According to r²SCAN, the Ni₂BaSi₂(111) surface (Cmcm) (Si termination above Ni) has an electron work function of 4.33 eV. At the r²SCAN level, the Sn₄Cu₉Sr(001) surface (I4/mcm) (Sr termination above 2 Cu) shows an electron work function of 2.59 eV. According to r²SCAN, the B2 AlIr(110) surface (AlIr termination above AlIr) has an electron work function of 5.10 eV. At the r²SCAN level, the MoTi₇N₈(110) surface (Fm-3m) (Ti₃MoN₄ termination above Ti₄N₄) shows an electron work function of 3.26 eV. According to r²SCAN+rVV10, the (100) surface of CrTeSe4 (P2/m) (ending in Se over Se and CrTe) has an electron work function of 5.72 eV. At the r²SCAN level, the (110) surface of U2Pt2In (P4/mbm) (ending in Pt over U2Pt2) shows an electron work function of 4.13 eV. At the r²SCAN level, the (111) surface of ZrNi4Sn (F-43m) (ending in 3 Ni over Zr) shows an electron work function of 4.78 eV. According to r²SCAN, the Sc₄AsS₂(001) surface (Cmcm) (half a plane of ScAs termination above Sc) has an electron work function of 3.37 eV. According to r²SCAN+rVV10, the (100) surface of La6P2Te3S (C2/m) (ending in La over PTe, La, La and TeS) has an electron work function of 2.88 eV. At the r²SCAN level, the (100) surface of Cu2HfIn (Fm-3m) (ending in half a plane of Cu over HfIn) shows an electron work function of 4.41 eV. At the r²SCAN level, the Nb₅Si₃(100) surface (I4/mcm) (Nb termination above Si) shows an electron work function of 4.29 eV. At the r²SCAN level, the C15 Fe₂Sc(100) surface (half a plane of Fe termination above Sc) shows an electron work function of 3.55 eV. At the r²SCAN level, the Zn₂PtBa₂(001) surface (C2/m) (Ba termination above Zn) shows an electron work function of 2.24 eV. At the r²SCAN level, the PtZr₆Sb₂(10-10) surface (P-62m) (Zr termination above Sb) shows an electron work function of 3.94 eV. At the r²SCAN level, the cubic Laves phase Al₂Lu(110) surface (Al termination above LuAl) shows an electron work function of 4.39 eV. According to r²SCAN, the Cr₄InMgSe₈(111) surface (F-43m) (Cr termination above In) has an electron work function of 3.97 eV. According to r²SCAN, the (10-11) surface of Ba6PdAg (P-31c) (ending in Ba over Ba and Ag) has an electron work function of 2.32 eV. At the r²SCAN level, the Zr₄CN(011) surface (Imma) (N termination above 4 Zr) shows an electron work function of 4.52 eV. According to r²SCAN, the Cu₃Ag₄F₁₀(001) surface (I4/mmm) (F termination above Ag) has an electron work function of 4.96 eV. According to r²SCAN, the (110) surface of V6MnGa (Pm-3) (ending in half a plane of V over 2 V and MnGa) has an electron work function of 4.00 eV. At the r²SCAN level, the NbC(10-10) surface (P6₃/mmc) (0.5 Nb (out of NbC) termination above C (out of NbC), Nb (out of NbC), Nb₀.₅C (out of NbC) and NbC) shows an electron work function of 3.56 eV. In the lab, NbC (Fm-3m) shows a work function of 4.1 eV. According to r²SCAN, the Er₅Ge₃C(10-10) surface (P6₃/mcm) (Er termination above ErGeC) has an electron work function of 2.65 eV. According to r²SCAN, the Al₁₀Fe₂Ce(111) surface (Cmcm) (Al termination above Al and Al) has an electron work function of 4.38 eV. At the r²SCAN level, the Sc₄SiS₂(001) surface (Cmcm) (half a plane of ScSi termination above Sc) shows an electron work function of 3.57 eV. According to r²SCAN+rVV10, the ZnCuAgGeTe₄(001) surface (I-4) (2 Te termination above ZnGe) has an electron work function of 4.87 eV. According to r²SCAN, the SnGaPdIrSr(001) surface (P4/nmm) (Sr termination above Ir) has an electron work function of 2.22 eV. At the r²SCAN+rVV10 level, the (111) surface of GdTe2 (P4/nmm) (ending in Gd over Te) shows an electron work function of 4.43 eV. At the r²SCAN level, the Pt₃Co(110) surface (Pm-3m) (CoPt termination above 2 Pt) shows an electron work function of 4.79 eV. According to r²SCAN, the Sc₈CN₃(01-12) surface (R-3m) (Sc₄CN termination above Sc₄N₂) has an electron work function of 2.73 eV. At the r²SCAN level, the Ga₂In₅Mg₅(001) surface (C2/m) (half a plane of MgIn₂ termination above Mg₂In) shows an electron work function of 4.00 eV. At the r²SCAN level, the Au₂NdGe₂(101) surface (I4/mmm) (Au termination above Ge) shows an electron work function of 4.73 eV. At the r²SCAN level, the (100) surface of V3Mn2Ru (P4/mmm) (ending in Mn2Ru over 3 V) shows an electron work function of 3.90 eV.